DFT results

TiNbVW (F-43m), at 4.5 GPa
functional: r²SCAN
a: 6.287 Å
D_calc: 10.04 g/cm³
mean NN distance: 2.723 Å
d_min(W–first shell): 2.723 Å
longest W bond length in the first coordination shell: 2.723 Å
ΔV/V: -2.240 %

Rh5Zn (P4/mmm), +1.6% biaxial strain in the (001) plane
functional: r²SCAN
a: 2.748 Å
cell length c: 10.97 Å
D_calc: 11.62 g/cm³
mean NN distance: 2.658 Å
d_min(Rh–first shell): 2.636 Å
longest Rh bond length in the first coordination shell: 2.748 Å

Au3Si (Pm-3m)
functional: r2SCAN+rVV10
cell volume per atom: 16.8 A^3/atom

SnSi8C (R3m)
functional: PET-OMat-S (machine-learned potential)
cell volume per atom: 19.6 A^3/atom

ZrCuSi2 (P4/nmm)
functional: PBEsol
N(E) within ~0.2 eV of EF: 0.424 states/eV per atom

MgGeO3 ilmenite, biaxial ε∥ = -1.5%, (10-10) plane
functional: PBEsol
energy difference ΔE with respect to the unstrained lattice: 4.710 meV atom⁻¹
mean in-plane stress (negative in compression): -5.226 GPa

Ba2Lu2O5 (P4/mmm), P = 4 GPa
functional: r²SCAN
cell volume per atom: 16.6 A^3/atom

SrCaAsBr (R3m)
functional: RPA@r2SCAN
formation energy per atom: -1.79 eV per atom

CsTl2BiF6 (R3)
functional: PBEsol
εs: 12.3

RbCdPO4 (I-4)
functional: r²SCAN
effective mass of electrons: 0.54 m0

Al4TiGeO10 (Amm2)
functional: BEEF-vdW
mh* (harmonic average over directions): 1.438 m0

α-N (Pa-3), P = 1 GPa
functional: LDA
remark: without LO-TO splitting
highest optical phonon frequency at Γ: 2404 cm-1
expt.: N2 (Pa-3) at ambient pressure: highest zone-centre phonon 2328 cm⁻¹ (Raman)

Hf2VMo2 (R-3m), +3.6% uniaxial strain along [11-20]
functional: r²SCAN
strain averaged over the two transverse directions: -1.217 %

BaPd2Al3 (P6/mmm)
functional: PBEsol
remark: without LO-TO splitting
highest optical phonon frequency at Γ: 324 cm-1

LaRhGe3 (I4mm), lattice parameters set to LaCoGe3 values
functional: r²SCAN
remark: without LO-TO splitting
highest optical phonon frequency at Γ: 284 cm-1
expt.: unstrained LaRhGe3 (body-centred tetragonal, non-centrosymmetric, I4mm): highest zone-centre phonon 267.1 cm⁻¹ (single crystal, 10 K, Raman scattering)

AlB2P3 (P3m1)
functional: SevenNet-0 (machine-learned potential)
cell volume per atom: 14.3 A^3/atom

LaLuScAg3 (I4/mmm)
functional: r²SCAN
a: 5.005 Å
cell length c: 22.02 Å
D_calc: 8.217 g/cm³
mean NN distance: 3.026 Å

PdCu2 (C2/m), P = 2 GPa
functional: r²SCAN
cell volume per atom: 12.6 A^3/atom

Mg3Zn4Te7 (R3m)
functional: PET-OMat-S (machine-learned potential)
cell volume per atom: 31.6 A^3/atom

Co2Zn2Ge (P-3m1), -1.6% uniaxial deformation along [11-20]
functional: MACE-MPA-0 (machine-learned potential)
lowest optical-branch frequency at the BZ center (negative for an imaginary mode): 115.4 cm-1

Fe2Pd (Fd-3m)
functional: PBEsol+SOC
N(E) within ~0.2 eV of EF: 0.747 states/eV per atom
maximum site-projected spin moment: 2.240 μB
maximum absolute site-resolved orbital moment m_orb: 0.034 μB

KLiTe (P-6m2)
functional: PET-MAD-S 1.6+D3(BJ) (machine-learned potential)
Hill-averaged shear modulus GH: 15.08 GPa
Young's modulus (Voigt–Reuss–Hill average): 36.29 GPa
elastic constant C11: 52.31 GPa
elastic constant C12: 13.55 GPa
elastic constant C13: 5.33 GPa
elastic constant C33: 35.54 GPa

BaAl2Ga2 (I4/mmm), lattice parameters set to BaAl2Sn2 values
functional: HSE06
remark: doubtful: it relaxed to a cell whose proportions differ from the given one's by over 8%
calculated Eg: 0.00 eV

beta-MoGe2 (I4/mmm)
functional: PBEsol
N(E) within ~0.2 eV of EF: 0.233 states/eV per atom
average Fermi velocity: 3.995 10⁵ m/s

BaSr3Ag4Se6 (Cm)
functional: PBEsol
formation energy per atom: -1.19 eV per atom

TiTaWMo (Pmmm)
functional: r²SCAN
cell volume per atom: 16.3 A^3/atom

A15 V3Sn, -0.5% uniaxial deformation along [110]
functional: r²SCAN
D_calc: 7.506 g/cm³
mean NN distance: 2.539 Å
d_min(Sn–first shell): 2.757 Å
longest Sn bond length in the first coordination shell: 2.760 Å
strain averaged over the two transverse directions: 0.224 %

Na3CuAgAuC6 (Cm)
functional: B3LYP
calculated Eg: 2.71 eV

Ti2NiH2 (I4/mmm)
functional: PET-OMat-S (machine-learned potential)
cell volume per atom: 9.7 A^3/atom

NbRhCu4 (F-43m)
functional: MACE-MPA-0 (machine-learned potential)
lowest optical-branch frequency at the BZ center (negative for an imaginary mode): 92.73 cm-1

AgAlCl4 (I-4)
functional: HSE06
a: 6.055 Å
cell length c: 10.39 Å
D_calc: 2.412 g/cm³
mean NN distance: 2.228 Å

V2Cr3 (I4/mmm), biaxial ε∥ = +1%, (110) plane
functional: r²SCAN
N(E) within ~0.2 eV of EF: 0.653 states/eV per atom
energy difference ΔE with respect to the unstrained lattice: 2.497 meV atom⁻¹
mean in-plane stress (negative in compression): 3.179 GPa